{"formula": "Cu₆TiNbTe₈", "sg": "P4̄m2", "xc": "r2SCAN+rVV10", "unscreened free-carrier plasma energy ħω_p [eV]": 1.69, "position of the lowest plasmon resonance [eV]": 15.76, "solar absorptance of an opaque sample [%]": 66, "fraction of daylight transmitted by a 10-nm-thick film [%]": 30, "width of the hyperbolic region [eV]": 0.00, "mean ε2 over 800–2500 nm (interband only, no Drude term)": 1.3}
{"formula": "Ca6Ir2Au", "sg": "Immm", "xc": "r2SCAN", "volume magnetization μ0M [T]": 0.015, "spin polarization ratio at the Fermi level [%]": 15}
{"formula": "Tl₂AgAlF₆", "sg": "Fm3̄m", "xc": "r2SCAN", "computed direct gap Eg^dir [eV]": 3.51, "computed Eg (with SOC) [eV]": 3.30}
{"formula": "Fr₂Pd₃S₄", "sg": "Fmmm", "xc": "r2SCAN+rVV10", "shortest Pd–S distance [Å]": 2.36, "shortest Fr–S distance [Å]": 3.64}
{"formula": "CuV₅O₁₂", "sg": "C2", "xc": "r2SCAN+U", "average volume per atom [A^3/atom]": 13}
{"formula": "CaLa₃Pt₂", "sg": "Pmc2₁", "xc": "r2SCAN", "unscreened free-carrier plasma energy ħω_p [eV]": 2.30, "minimum unscreened ħω_p over polarizations [eV]": 1.49, "position of the lowest plasmon resonance [eV]": 10.93, "negative of the ratio of the real to the imaginary part of the permittivity at 633 nm": 0.47, "solar absorptance of an opaque sample [%]": 44, "fraction of daylight transmitted by a 10-nm-thick film [%]": 37}
{"formula": "C₉H₁₀ClFO₂S", "sg": "P1̄", "experimental value": "volume = 10.88 Å³/atom (298 K, diffraction)", "xc": "r2SCAN+rVV10", "average volume per atom [A^3/atom]": 10}
{"formula": "CaTa2Rh3", "sg": "P4/mmm", "xc": "r2SCAN", "average volume per atom [A^3/atom]": 18}
{"formula": "CaRh₂Bi₂", "sg": "P2₁/m", "xc": "r2SCAN", "shortest Rh–Bi distance [Å]": 2.65, "shortest Ca–Rh distance [Å]": 3.02}
{"formula": "C28H20N6", "sg": "P-1", "xc": "r2SCAN with spin–orbit coupling", "spin-orbit-induced spin splitting in the valence band [meV]": 0.00, "spin-splitting coefficient αVB [eV Å]": 0.00, "magnitude of the conduction-band spin splitting [meV]": 0.00, "conduction-band spin-splitting constant α [eV Å]": 0.00}
{"formula": "LiCuZrSeS₂", "sg": "Cmcm", "xc": "r2SCAN", "number of electrons in occupied 3d states per Cu atom": 9.6, "barycentre of the filled part of the Cu 3d band referenced to the valence band edge Ev [eV]": -2.94, "number of electrons in occupied 4d states per Zr atom": 2.7, "number of electrons in occupied 4p states per Se atom": 4.8, "barycentre of the filled part of the Se 4p band referenced to the valence band edge Ev [eV]": -3.42, "number of electrons in occupied 3p states per S atom": 4.8}
{"formula": "Yb₃Ga₄Ge₆", "sg": "C2/m", "xc": "r2SCAN", "formation enthalpy [eV atom⁻¹]": -0.5}
{"formula": "Ac(NO₃)₂Br", "sg": "C2/c", "xc": "r2SCAN", "mean Ac Bader volume [Å^3]": 22.9, "mean N Bader volume [Å^3]": 5.5, "mean Br Bader volume [Å^3]": 38.4, "mean O Bader volume [Å^3]": 13.9}
{"formula": "Sr₄Fe₃InO₁₂", "sg": "Im3̄m", "xc": "r2SCAN+U", "K0 [GPa]": 155}
{"formula": "MgH₄C₄O₆", "sg": "C2/c", "xc": "r2SCAN", "B/G ratio": 2.07, "speed of longitudinal sound waves [km s⁻¹]": 6.01, "speed of sound (transverse waves) [km s⁻¹]": 3.26, "Debye velocity [km s⁻¹]": 3.63, "Debye temperature (ΘD) [K]": 511, "minimum lattice contribution to the thermal conductivity [W/m-K]": 1.6}
{"formula": "NaBaAsO₄", "sg": "P3m1", "xc": "r2SCAN shifted to the HSE06 gap", "refractive index n (λ → ∞)": 1.71, "clamped-ion dielectric permittivity ε(∞)": 2.93, "optical constant n at 589 nm": 1.73, "double refraction at long wavelengths": 0.036, "double refraction for 589 nm light": 0.037, "Abbe number Vd": 53}